{"formula": "NbFeSb half-Heusler", "case": "under biaxial strain of -3% in the (001) plane", "xc": "PET-MAD-S 1.6 (machine-learned potential)", "volume [Å3/atom]": 16.6}
{"formula": "GaPO4", "sg": "No. 82", "xc": "DFT-LDA", "ΔHf [eV/atom]": -2.44, "experiment": "GaPO4 (trigonal, P3121): formation enthalpy -1413 kJ/mol"}
{"formula": "K2NaBi", "sg": "No. 216", "xc": "MACE-MPA-0 (machine-learned potential)", "ΔHf [eV/atom]": -0.36}
{"formula": "BeTe", "sg": "P-3m1", "xc": "r2SCAN+D3(BJ)", "remark": "without LO-TO splitting", "maximum zone-center phonon frequency (no LO-TO splitting) [cm⁻¹]": 480, "experiment": "BeTe (F-43m): highest zone-centre phonon 461 cm⁻¹ (film, Raman scattering)"}
{"formula": "KCuCl2", "sg": "R-3m", "case": "+2% biaxial strain in the (0001) plane", "xc": "r2SCAN meta-GGA", "strain-induced change in total energy [meV atom⁻¹]": 0.844, "average in-plane stress (tensile positive) [GPa]": 0.190}
{"formula": "ZrGeO4", "sg": "No. 65", "case": "-2.25% uniaxial strain parallel to [100]", "xc": "r2SCAN meta-GGA", "computed direct band gap [eV]": 2.042}
{"formula": "V3Te", "sg": "No. 223", "xc": "DFT-LDA", "volume [Å3/atom]": 13.9}
{"formula": "RhAl3S6", "sg": "No. 148", "xc": "r2SCAN meta-GGA", "εs": 15.6}
{"formula": "TiTe2", "sg": "No. 139", "xc": "r2SCAN+rVV10", "density of electronic states g(E) within roughly 0.2 eV on either side of the Fermi level [states/eV per atom]": 0.598, "spin polarisation in the vicinity of the Fermi level [%]": 79.52, "largest local magnetic moment (spin contribution) [Bohr magnetons]": 1.455}
{"formula": "Zn2Ga3AlO8", "sg": "No. 166", "case": "under biaxial strain of -1.5% in the (0001) plane", "xc": "r2SCAN meta-GGA", "εs": 9.6}
{"formula": "RbCuC2", "sg": "P4/mmm", "xc": "r2SCAN meta-GGA", "cell parameter a [Å]": 4.503, "lattice parameter c [Å]": 4.905, "crystal density [g/cc]": 2.889, "⟨dNN⟩ [Å]": 1.892, "experiment": "a = 4.465 Å (X-ray powder diffraction)"}
{"formula": "WPd4", "sg": "No. 87", "xc": "r2SCAN meta-GGA", "remark": "without LO-TO splitting", "maximum zone-center phonon frequency (no LO-TO splitting) [cm⁻¹]": 222}
{"formula": "BaMg2InGa", "sg": "No. 107", "xc": "DFT (PBEsol)", "remark": "without LO-TO splitting", "maximum zone-center phonon frequency (no LO-TO splitting) [cm⁻¹]": 218}
{"formula": "VWS4", "sg": "No. 38", "xc": "r2SCAN+D3(BJ)", "volume [Å3/atom]": 17.9}
{"formula": "HfVPtS6", "sg": "P3m1", "xc": "OFR2", "net magnetization [μB per atom]": 0.12}
{"formula": "L12 FePt3", "sg": "Pm-3m", "xc": "HSE06 hybrid DFT", "remark": "not the ground state", "volume [Å3/atom]": 14.7, "experiment": "volume 14.42 Å³/atom (diffraction)"}
{"formula": "LiIn2AsTe2", "sg": "I-4m2", "xc": "LDA+SOC", "volume [Å3/atom]": 29.6}
{"formula": "spinel MgSc2Se4", "sg": "Fd-3m", "xc": "AM05", "computed direct band gap [eV]": 1.032, "experiment": "optical gap 2.3 eV (a weak edge, below a stronger one near 2.8 eV, at 295 K, from a Tauc plot of absorption, on a powder)"}
{"formula": "Pd3Zn", "sg": "No. 221", "xc": "r2SCAN+rVV10", "density of electronic states g(E) within roughly 0.2 eV on either side of the Fermi level [states/eV per atom]": 0.993, "Fermi-surface average of vF [10⁵ m/s]": 3.717}
{"formula": "Ag4Cd2Si2Se7S", "sg": "No. 6", "xc": "r2SCAN meta-GGA", "mh* (harmonic average over directions) [m0]": 0.553, "highest Γ-point phonon frequency of the simulation cell [cm⁻¹]": 478.0, "ΔE_mix vs. Pmn21 Ag2CdSiS4 and Pmn21 Ag2CdSiSe4 [meV atom⁻¹]": -0.738}
{"formula": "MgHf2O5", "sg": "No. 63", "xc": "r2SCAN meta-GGA", "orientationally averaged electronic relative permittivity εr,∞": 3.561, "orientationally averaged refractive index in the long-wavelength limit": 1.887}
{"formula": "ZrInSn2", "sg": "No. 123", "xc": "r2SCAN meta-GGA", "volume [Å3/atom]": 23.5}
{"formula": "Sc2In2GaN5", "sg": "No. 166", "xc": "PET-OMAD-S (machine-learned potential)", "bulk modulus K [GPa]": 191}
{"formula": "CaIn2O4", "sg": "No. 63", "xc": "DFT (PBEsol)", "lowest zone-centre optic mode frequency (negative when imaginary) [cm⁻¹]": 51.67, "orientationally averaged electronic relative permittivity εr,∞": 4.763, "orientationally averaged refractive index in the long-wavelength limit": 2.183}
{"formula": "rhombohedral Al4C3", "sg": "No. 166", "case": "+1.2% uniaxial strain parallel to [11-20]", "xc": "r2SCAN meta-GGA", "computed direct band gap [eV]": 2.357}
{"formula": "ordered AlP0.5Sb0.5", "sg": "No. 26", "case": "under biaxial strain of +1% in the (001) plane", "xc": "DFT (PBEsol)", "lowest zone-centre optic mode frequency (negative when imaginary) [cm⁻¹]": 50.99, "orientation-averaged phonon thermal conductivity at 300 K [W/(m K)]": 23.84, "average κL at 300 K (isotopically pure) [W/(m K)]": 24.15}
{"formula": "1T-PdS2", "xc": "rVV10", "volume [Å3/atom]": 18.3, "experiment": "PdS2 (Pbca): volume 18.99 Å³/atom (diffraction)"}
{"formula": "Bi2S3", "sg": "C2/c", "xc": "rVV10", "highest Γ-point phonon frequency of the simulation cell [cm⁻¹]": 278.6}
{"formula": "MgCd2Be2Te5", "sg": "No. 119", "xc": "r2SCAN+SOC", "mh* (harmonic average over directions) [m0]": 0.291}
{"formula": "Mo2Al3", "sg": "No. 12", "xc": "HSE06 hybrid DFT", "volume [Å3/atom]": 15.0}
{"formula": "TaMoRh6", "sg": "No. 187", "xc": "MS1", "volume [Å3/atom]": 14.1}
{"formula": "NaLuS2", "sg": "No. 166", "case": "under biaxial strain of -1.5% in the (0001) plane", "xc": "rev-vdW-DF2", "strain-induced change in total energy [meV atom⁻¹]": 4.480, "average in-plane stress (tensile positive) [GPa]": -1.911}